[PBEsol] Sc3AlO6 (R3): calculated energy gap = 4.3 eV
[r2SCAN] monoclinic NbMoS3 (P21/m), +2.25% shear, axes [001] and [010]: calculated energy gap = 0.0 eV
[RPBE] delafossite silver cobaltite (R-3m): calculated energy gap = 0.0 eV
[PBE+D4] hexagonal lutetium(III) phosphate (P6222): calculated energy gap = 5.5 eV; vs experimental value: LuPO4 (I41/amd): band gap = 8.27 eV (approximate)
[PBE] monoclinic Ga4Al4NP7 (Cm): calculated energy gap = 0.3 eV
[LDA] orthorhombic NiCu7 (Cmmm), under 8 GPa pressure: calculated energy gap = 0.0 eV
[PBE+D3(BJ)] In5GaSe6, sheet: calculated energy gap = 1.6 eV
[PBEsol] delafossite CuAlO2 (R-3m), +1.2% biaxial strain in the (0001) plane: calculated energy gap = 1.8 eV
[PBEsol] orthorhombic ZrMo3Fe3Si6 (Cmm2) (remark: not the ground state): calculated energy gap = 0.0 eV
[PBEsol] hexagonal Fe2SbTe (P-6m2), +1.6% strain along [0001], no Poisson relaxation: calculated energy gap = 0.0 eV
[r2SCAN] trigonal CdHgS2 (P3m1): calculated energy gap = 0.6 eV
[AM05] Hf3InN4 (Pm-3m): calculated energy gap = 0.0 eV
[PBE] rutile SnO2 (P42/mnm): calculated energy gap = 0.8 eV; vs experimental value: band gap = 3.6 eV (300 K, optical)
[PBE0@PBE] orthorhombic Ga2AlP3 (C222), biaxially strained by +3% in the (010) plane: calculated energy gap = 2.5 eV
[HSE06@PBE] monoclinic SnGeSi4O12 (C2), biaxially strained by -0.8% in the (001) plane: calculated energy gap = 5.6 eV
[HSE06@PBE] orthorhombic sodium metaniobate (Amm2), under uniaxial strain of -3% in the [010] direction: calculated energy gap = 3.9 eV; vs experimental value: unstrained NaNbO3 (perovskite, Pbcm): band gap = 3.3 eV